Calculated properties

rVV10 gives MoPd (Pmma, no. 51) a ΔHf of 0.01 eV/atom.
DFT (r2SCAN) gives Be6S5O (P31m) (+1.6% biaxial strain in the (0001) plane) a softest optical mode frequency at q = 0 (negative if unstable) of 182.8 cm⁻¹, a direction-averaged optical dielectric constant of 4.835, an isotropically averaged refractive index n(λ → ∞) of 2.199 and a Δn (ne − no) of 0.013.
HISS predicts that L12 Pt3In (Pm-3m) (+0.8% biaxial strain in the (111) plane) (remark: without LO-TO splitting) has a highest Γ-point phonon frequency of 189 cm⁻¹.
DFT (PBEsol) gives Tl₂MnCl₅Br (I4mm, no. 107) an elastic Debye temperature θD of 148.3 K.
HSE06+D3 gives carbon diselenide (Cmce, no. 64) (at a pressure of 3 GPa) (remark: doubtful: two programs disagree under rVV10) a cell parameter a of 6.032 Å and a b-axis lattice constant of 5.393 Å.
hybrid DFT (HSE06) predicts that Ba₃SrNb₂O₉ (P3̄m1, no. 164) (+3% strain along [112̄0], no Poisson relaxation) has a calculated min. direct gap of 4.386 eV.
DFT (r2SCAN) gives B₅AlAs₂Sb₄ (P3m1, no. 156) a density of electronic states g(E) within roughly 0.4 eV on either side of the Fermi level of 0.137 states/eV per atom.
DFT (PBEsol) gives Sc₃Co₂Ga (P4/mmm, no. 123) (uniaxial strain ε = -1.2% along [001]) a softest optical mode frequency at q = 0 (negative if unstable) of 97.66 cm⁻¹.
hybrid DFT (HSE06) gives AgRhO₂ (P6₃/mmc, no. 194) a calculated energy band gap of 2.18 eV. When AgRhO2 (R-3m) is measured, the optical gap is 1.7 eV (the onset of absorption, at an unstated temperature, by diffuse reflectance, on a powder in KBr).
rMS-RPBEl gives B₃Al₂P₂Sb₃ (R3m, no. 160) an effective mass of electrons of 0.35 m_0.
DFT (r2SCAN) predicts that BaNiO3 (P63mc) (+1.5% uniaxial strain along [11-20]) (remark: doubtful) has an atomic volume of 13.3 Å3/atom. Measurements on unstrained BaNiO3 (P63mc) find a volume of 13.20 Å³/atom (diffraction).
DFT (r2SCAN) gives wurtzite zinc telluride (P6₃mc, no. 186) (uniaxial strain ε = +1.5% along [112̄0]) (remark: doubtful: the differences between the cells may be largely numerical noise or rounding) a mean κ_lat (T = 300 K) of 14.77 W m⁻¹ K⁻¹, a κ_lat ⊥ c at 300 K of 14.76 W m⁻¹ K⁻¹, a c-axis phonon thermal conductivity κph at T = 300 K of 14.78 W m⁻¹ K⁻¹ and a direction-averaged lattice contribution to the thermal conductivity at 300 K with every element isotopically pure of 15.32 W m⁻¹ K⁻¹. In the lab, unstrained ZnTe (F-43m) shows a thermal conductivity of 0.18 W/(cm K) (300 K, lattice part). In the lab, unstrained ZnTe (cubic, F-43m) shows a thermal conductivity of 0.18 W/(cm K) (300 K).
PET-OMAD-S (machine-learned potential) gives InAl2As3 (Imm2) an atomic volume of 24.5 Å3/atom.
DFT (PBEsol) gives BeCd₂ZnSe₄ (R3m, no. 160) a ΔHf of -0.57 eV/atom.
HSE12 gives ScZrRuCu (P4mm, no. 99) a calculated energy band gap of 0.00 eV.
r²SCAN+SOC predicts that Rb₂PbBrI₃ (Immm, no. 71) has a ΔHf of -1.44 eV/atom.